Computed values

DFT-r2SCAN predicts that IrNi5 (space group Cmmm, no. 65) (-2.25% (010) biaxial strain) has a unit cell dimension a of 3.495 Å, a length of lattice vector b of 10.93 Å, a c of 3.474 Å, a mass density of 12.15 g cm⁻³, a ⟨dNN⟩ of 2.463 Å and a distance from nickel to the closest atom in its first coordination shell of 2.460 Å. DFT-r2SCAN gives BeCd4S5 (space group I-4, no. 82) (under an applied pressure of 2 GPa) a unit cell dimension a of 8.833 Å, a c of 5.643 Å, a mass density of 4.669 g cm⁻³ and a ⟨dNN⟩ of 2.311 Å. DFT-PBEsol predicts that CrFeCoSi (space group F-43m) has a unit cell dimension a of 5.545 Å, a mass density of 7.592 g cm⁻³ and a ⟨dNN⟩ of 2.401 Å. DFT-r2SCAN gives Cs2PoI6 (space group I4/m, no. 87) a unit cell dimension a of 8.458 Å, a c of 12.09 Å, a mass density of 4.747 g cm⁻³, a ⟨dNN⟩ of 3.257 Å, a distance from polonium to the closest atom in its first coordination shell of 3.011 Å and a maximum first-shell Po–neighbour separation r_max of 3.012 Å. DFT-r2SCAN predicts that NaFeS3 (space group R-3, no. 148) (+2% (0001) biaxial strain) has a unit cell dimension a of 6.076 Å, a c of 18.28 Å, a mass density of 2.984 g cm⁻³, a ⟨dNN⟩ of 2.361 Å, a distance from sodium to the closest atom in its first coordination shell of 2.913 Å and a maximum first-shell Na–neighbour separation r_max of 3.413 Å. DFT-r2SCAN gives Ba2CoAuN (space group P4/mmm, no. 123) (under an applied pressure of 1.5 GPa) a unit cell dimension a of 5.701 Å, a c of 3.518 Å, a mass density of 7.909 g cm⁻³, a ⟨dNN⟩ of 2.514 Å, a distance from cobalt to the closest atom in its first coordination shell of 1.759 Å and a maximum first-shell Co–neighbour separation r_max of 1.759 Å. DFT-r2SCAN predicts that SrAg2GaS4 (space group I-42m, no. 121) has a unit cell dimension a of 6.811 Å, a c of 7.503 Å, a mass density of 4.783 g cm⁻³ and a ⟨dNN⟩ of 2.447 Å. DFT-r2SCAN gives BaSi6N8O (space group Imm2, no. 44) (-2.4% (001) biaxial strain) a unit cell dimension a of 7.926 Å, a length of lattice vector b of 9.483 Å, a c of 4.891 Å, a mass density of 3.920 g cm⁻³, a ⟨dNN⟩ of 1.733 Å and a distance from barium to the closest atom in its first coordination shell of 2.800 Å. In the lab, BaSi6N8O (Imm2) shows a = 8.105, b = 9.678, c = 4.837 Å (single crystal, single-crystal X-ray diffraction, on the paper's own axes). DFT-r2SCAN gives Sc2HfCu (space group P4/mmm) (+0.5% uniaxial strain along [001]) a unit cell dimension a of 3.160 Å, a c of 8.062 Å, a mass density of 6.848 g cm⁻³, a ⟨dNN⟩ of 2.903 Å, a distance from scandium to the closest atom in its first coordination shell of 2.817 Å and a maximum first-shell Sc–neighbour separation r_max of 3.432 Å. r2SCAN+D3(BJ) predicts that CdI2-type SnSe2 has a unit cell dimension a of 3.826 Å, a c of 6.222 Å, a mass density of 5.825 g cm⁻³, a ⟨dNN⟩ of 2.712 Å, a distance from selenium to the closest atom in its first coordination shell of 2.712 Å and a maximum first-shell Se–neighbour separation r_max of 2.712 Å. In the lab, it shows a = 3.83 Å (CdI2-type layered, single crystal, HRTEM) and a density of 6.01 g/cm³ (trigonal). DFT-r2SCAN gives CsBiSTe (space group R3m) a unit cell dimension a of 4.398 Å, a c of 25.63 Å, a mass density of 5.819 g cm⁻³ and a ⟨dNN⟩ of 3.110 Å. DFT-HSE06 gives YCd2BiO6 (space group R3, no. 146) a unit cell dimension a of 5.667 Å, a c of 14.89 Å, a mass density of 7.444 g cm⁻³ and a ⟨dNN⟩ of 2.133 Å. DFT-r2SCAN predicts that NiPtAl2 (space group P4/mmm, no. 123) has a unit cell dimension a of 4.057 Å, a c of 3.207 Å, a mass density of 9.682 g cm⁻³ and a ⟨dNN⟩ of 2.586 Å. DFT-PBEsol predicts that YAu2Si2 (space group I4/mmm, no. 139) has a unit cell dimension a of 4.209 Å, a c of 10.15 Å, a mass density of 9.953 g cm⁻³ and a ⟨dNN⟩ of 2.563 Å. Experiment gives YAu2Si2 (I4/mmm) a = 4.23, c = 10.18 Å (ThCr2Si2 type, X-ray powder diffraction). DFT-r2SCAN gives InAl2P2As (space group I-4m2, no. 119) a unit cell dimension a of 4.012 Å, a c of 17.07 Å, a mass density of 3.695 g cm⁻³, a ⟨dNN⟩ of 2.425 Å, a distance from aluminum to the closest atom in its first coordination shell of 2.389 Å and a maximum first-shell Al–neighbour separation r_max of 2.456 Å. DFT-r2SCAN predicts that TaCo2B2 (space group I4/mmm, no. 139) (-0.75% (110) biaxial strain) has a unit cell dimension a of 3.348 Å, a c of 8.359 Å, a mass density of 11.36 g cm⁻³, a ⟨dNN⟩ of 2.052 Å, a distance from tantalum to the closest atom in its first coordination shell of 2.524 Å and a maximum first-shell Ta–neighbour separation r_max of 2.677 Å. DFT-PBEsol predicts that Ba4CaSe5 (space group R-3m) has a unit cell dimension a of 4.533 Å, a c of 55.65 Å, a mass density of 4.951 g cm⁻³, a ⟨dNN⟩ of 3.190 Å, a distance from selenium to the closest atom in its first coordination shell of 3.049 Å and a maximum first-shell Se–neighbour separation r_max of 3.251 Å. DFT-r2SCAN gives Mg2ZrIn (space group C2/m, no. 12) a unit cell dimension a of 6.154 Å, a length of lattice vector b of 6.153 Å, a c of 4.524 Å, a mass density of 4.937 g cm⁻³, a ⟨dNN⟩ of 3.076 Å and a Zr–neighbour distance averaged over the 12 closest atoms of 3.118 Å. DFT-r2SCAN predicts that SrAg2Al3 (space group P6/mmm, no. 191) has a unit cell dimension a of 5.616 Å, a c of 4.433 Å, a mass density of 5.269 g cm⁻³, a ⟨dNN⟩ of 2.829 Å and an Ag–neighbour distance averaged over the 6 closest atoms of 2.746 Å. DFT-r2SCAN gives NbV2 (space group Fd-3m, no. 227) a unit cell dimension a of 7.126 Å, a mass density of 7.150 g cm⁻³, a ⟨dNN⟩ of 2.664 Å and a V–neighbour distance averaged over the 6 closest atoms of 2.520 Å. DFT-r2SCAN predicts that CaIn2B2O7 (space group R32, no. 155) (under an applied pressure of 2 GPa) has a unit cell dimension a of 4.986 Å, a c of 25.95 Å, a mass density of 3.595 g cm⁻³, a ⟨dNN⟩ of 1.592 Å and a mean distance d_avg of the 4 nearest atoms from the In site of 2.037 Å. DFT-r2SCAN predicts that BaSi2 (space group P6/mmm, no. 191) (+1% uniaxial strain parallel to [11-20]) has a unit cell dimension a of 4.105 Å, a c of 5.112 Å, a mass density of 4.269 g cm⁻³, a ⟨dNN⟩ of 2.744 Å, a distance from silicon to the closest atom in its first coordination shell of 2.380 Å and a maximum first-shell Si–neighbour separation r_max of 2.381 Å. When unstrained BaSi2 (P6/mmm) is measured, a = 4.39, c = 4.83 Å (diffraction). When unstrained BaSi2 (orthorhombic BaSi2 type, Pnma) is measured, the density is 3.54 g/cm³. DFT-r2SCAN predicts that bcc Ta (+1.2% uniaxial strain parallel to [111]) has a unit cell dimension a of 3.312 Å, a mass density of 16.55 g cm⁻³, a ⟨dNN⟩ of 2.858 Å, a distance from tantalum to the closest atom in its first coordination shell of 2.858 Å, a maximum first-shell Ta–neighbour separation r_max of 2.898 Å and an average transverse strain of -0.407 %. When unstrained Ta (Im-3m) is measured, the density is 16.6 g/cm³ (bulk). When unstrained Ta (body-centered cubic, Im-3m) is measured, a = 3.303 Å (293 K). DFT-r2SCAN predicts that MgHfAg4 (space group Cmmm, no. 65) (under an applied pressure of 6 GPa) has a unit cell dimension a of 4.818 Å, a length of lattice vector b of 8.795 Å, a c of 4.840 Å, a mass density of 10.27 g cm⁻³, a ⟨dNN⟩ of 2.819 Å and a distance from hafnium to the closest atom in its first coordination shell of 2.818 Å.